## Fe4Al3Ge (space group P4/mmm)
DFT-r2SCAN results
largest atom-resolved magnetic moment: 2.17 μ_B
spontaneous magnetization: 0.00 T
magnitude of the spin polarisation of the Fermi-level density of states: 0.00 %
min(E_non-FM) − E_FM: -26 meV per magnetic atom

## Heusler Co2VGa
DFT-r2SCAN results
largest atom-resolved magnetic moment: 1.12 μ_B
spontaneous magnetization: 0.50 T
magnitude of the spin polarisation of the Fermi-level density of states: 100 %
min(E_non-FM) − E_FM: 94 meV per magnetic atom
lab value: saturation moment per atom = 0.48 μB

## Mg4MnTe4Se (space group I-4)
r2SCAN+rVV10 results
largest atom-resolved magnetic moment: 4.40 μ_B
spontaneous magnetization: 0.00 T
min(E_non-FM) − E_FM: -1 meV per magnetic atom

## Co7Ni3 (space group Amm2)
DFT-r2SCAN results
largest atom-resolved magnetic moment: 1.96 μ_B
spontaneous magnetization: 1.62 T
magnitude of the spin polarisation of the Fermi-level density of states: 60 %
min(E_non-FM) − E_FM: 97 meV per magnetic atom

## TiV2O4 (space group Fd-3m)
DFT-HSE06 results
largest atom-resolved magnetic moment: 2.15 μ_B
spontaneous magnetization: 0.00 T
min(E_non-FM) − E_FM: -156 meV per magnetic atom

## BaRu2O6 (space group P-31m)
DFT-r2SCAN results
largest atom-resolved magnetic moment: 1.38 μ_B
spontaneous magnetization: 0.00 T
min(E_non-FM) − E_FM: -254 meV per magnetic atom

## Cr8SnMo7F48 (space group R-3)
r2SCAN+U results
remark: the magnetic order is undecided
largest atom-resolved magnetic moment: 2.42 μ_B
spontaneous magnetization: 0.06 T
min(E_non-FM) − E_FM: -8 meV per magnetic atom

## Lu2Co2O7 (space group Fd-3m)
DFT-r2SCAN results
largest atom-resolved magnetic moment: 0.93 μ_B
spontaneous magnetization: 0.00 T
min(E_non-FM) − E_FM: -7 meV per magnetic atom